Computed values

r2SCAN predicts that Cu5InF8 [R-3m] has a DOS within ~0.4 eV of E_F of 0.911 states/eV per atom.
r2SCAN predicts that PtB [R-3m] (remark: doubtful: it includes the strain energy of another functional's geometry) has a formation energy from the elements of -0.20 eV/atom.
PBEsol gives Sr2CrTaO6 [P4/mbm] (treated as non-magnetic) a total energy with respect to the ferromagnetically initialized calculation of 601.4 meV per Cr atom.
MS-B86bl gives TiTa2Al2 [P4/mbm] (in the unit cell of TiMo2Al2) a DOS within ~0.2 eV of E_F of 0.611 states/eV per atom.
r2SCAN gives Cu7Ag2 [P-31m] a bulk modulus of 144 GPa.
PBEsol gives CaAl2Te4 [I422] (+2% biaxial strain in the (110) plane) a direction-averaged hole mass m_h (harmonic mean) of 0.475 m0, a strain energy of 5.049 meV per atom and a mean in-plane stress (negative in compression) of 1.370 GPa.
SevenNet-l3i5 (machine-learned potential) predicts that ordered PbS0.25Se0.5Te0.25 [R3m] (R3m-type order, 20% pairs of dissimilar atoms) has a V/N of 30.6 Å³/atom.
PBEsol predicts that ordered Sr3As1.5P0.5 [Cm] has an a of 16.14 Å, a b of 5.181 Å, a cell parameter along the c axis of 8.972 Å, a D_calc of 4.161 g/cm³, an average nearest-neighbor distance ⟨d_NN⟩ of 3.103 Å and an angle β between the conventional lattice vectors a and c of 123.8 deg.
MN12-L gives RbMg4Bi3 [P4/mmm] an average electron effective mass of 0.40 m0.
r2SCAN+D3(BJ) predicts that Mo10B4AsP [I422] (ε_[100] = -1%, uniaxial) has a DOS within ~0.4 eV of E_F of 0.617 states/eV per atom, a strain energy of 1.349 meV per atom and a σ_uniaxial (tensile > 0) of -3.515 GPa.
In the lab, unstrained C6Cl4O2 (P21/c) shows a volume of 17.01 Å³/atom (100 K, diffraction). r2SCAN+rVV10 gives p-chloranil (C6Cl4O2) ((001) in-plane biaxial strain of +1.5%) a V/N of 16.5 Å³/atom.
BEEF-vdW predicts that ordered Hg0.375Zn0.625S0.875Se0.125 [P3m1] has an average electron effective mass of 0.10 m0.
HSE06+D3 predicts that ordered Al0.5Ga0.5Te [Cm] has a theoretical electronic band gap of 1.39 eV.
HSE06 gives Pb2Sn2HgTe5 [P1] a DOS within ~0.2 eV of E_F of 0.161 states/eV per atom.
r2SCAN gives SrSnF6 [R-3] a V/N of 20.9 Å³/atom.
GW (G0W0 from r2SCAN) gives Cd2Zn3Se3Te2 [R3m] (at 1 GPa) a theoretical min. direct gap of 1.019 eV.
In experiments on unstrained WC (P-6m2), the volume is 10.38 Å³/atom (diffraction). HSE06 gives δ-WC (ε_[11-20] = -3%, uniaxial) a V/N of 10.1 Å³/atom.
WC predicts that Cd4PbS5 [R3m] has a direction-averaged hole mass m_h (harmonic mean) of 1.169 m0.
PBEsol gives Mg3Pb4S7 [R-3m] a DOS within ~0.4 eV of E_F of 0.045 states/eV per atom.
r2SCAN+rVV10 gives Sb3AsP12 [R3m] an a of 7.130 Å, a cell parameter along the c axis of 23.47 Å, a D_calc of 3.914 g/cm³ and an average nearest-neighbor distance ⟨d_NN⟩ of 2.384 Å.
r2SCAN predicts that SnSi5 [P2/c] has a V/N of 22.2 Å³/atom.
M11-L predicts that ScHI2 [R3m] (+3% shear strain between [1-100] and [0001]) has a direction-averaged hole mass m_h (harmonic mean) of 1.155 m0.
LDA predicts that C7H8S [P2_1] (pressurized to 6 GPa) (remark: doubtful) has an average electron effective mass of 1.68 m0.
Experiment gives unstrained Cs2IrF6 (P-3m1) a volume of 18.78 Å³/atom (296 K, diffraction). PBEsol gives Cs2IrF6 [Fm-3m] ((111) in-plane biaxial strain of +2%) a V/N of 20.5 Å³/atom.